* ZnInAl3As4Se (space group R3m): HSE06 computed SOC-corrected band gap 1.53 eV, E_compound − E_competing phases 22 meV per atom
* CaGe5(P2Se6)3 (space group P1): HSE06 computed SOC-corrected band gap 2.25 eV
* CsKIn2Sb8 (space group P2), temperature: 600, carriers: electrons, doping: 19: r2SCAN's bands with HSE06's correction to the gap (with spin-orbit coupling) computed SOC-corrected band gap 1.48 eV
* CdSnP14 (space group Pnma): HSE06 computed SOC-corrected band gap 2.02 eV
* Zn2Ga3RhO8 (space group R-3m), temperature: 300, bands: hse06, carriers: electrons, doping: 19: derived from HSE06 and from r2SCAN's bands fitted to HSE06's (with spin-orbit coupling) computed SOC-corrected band gap 3.45 eV
* alpha-Al2O3 (space group R-3c), temperature: 300, bands: hse06, carriers: electrons, doping: 19: derived from HSE06 and from r2SCAN's bands fitted to HSE06's (with spin-orbit coupling) computed SOC-corrected band gap 8.10 eV; vs expt.: band gap 8.8 eV
* Ga4As4H4ICl3 (space group Pm): HSE06 computed SOC-corrected band gap 1.58 eV
* Ag3Ir5S9 (space group R-3): HSE06 computed SOC-corrected band gap 1.82 eV, ρ 8.13 g/cm³, E_compound − E_competing phases 48 meV per atom
* NaLiMgAlBTe5 (space group C2221): B3LYP computed SOC-corrected band gap 3.06 eV, E_compound − E_competing phases 105 meV per atom
* Ga3AlO6 (space group Cm), temperature: 300, carriers: electrons, doping: 19: r2SCAN's bands with HSE06's correction to the gap (with spin-orbit coupling) computed SOC-corrected band gap 4.56 eV; vs expt.: Al0.5Ga1.5O3 (alloy, monoclinic beta, C2/m): band gap 5.15 eV (film, XPS energy loss onset)
* cadmium gallate spinel, temperature: 300, bands: hse06, carriers: electrons, doping: 19: derived from HSE06 and from r2SCAN's bands fitted to HSE06's (with spin-orbit coupling) computed SOC-corrected band gap 3.40 eV; vs expt.: band gap 3.5 eV (powder, diffuse reflectance)
* Hf7TiO16 (space group P-1): HSE06 computed SOC-corrected band gap 4.66 eV, ρ 9.48 g/cm³, E_compound − E_competing phases 20 meV per atom
* cubic BaSnO3 (space group Pm-3m): derived from HSE06 and from r2SCAN's bands fitted to HSE06's (with spin-orbit coupling) computed SOC-corrected band gap 2.51 eV; vs expt.: band gap 3.15 eV (powder, diffuse reflectance)
* lithium niobate-type zinc metagermanate, temperature: 300, bands: hse06, carriers: electrons, doping: 19: derived from HSE06 and from r2SCAN's bands fitted to HSE06's (with spin-orbit coupling) computed SOC-corrected band gap 3.71 eV
* Au3AsS3 (space group R3c), temperature: 600, carriers: electrons, doping: 19: r2SCAN's bands with HSE06's correction to the gap (with spin-orbit coupling) computed SOC-corrected band gap 2.16 eV
* Zr11VO24 (space group P1): r2SCAN+U computed SOC-corrected band gap 1.74 eV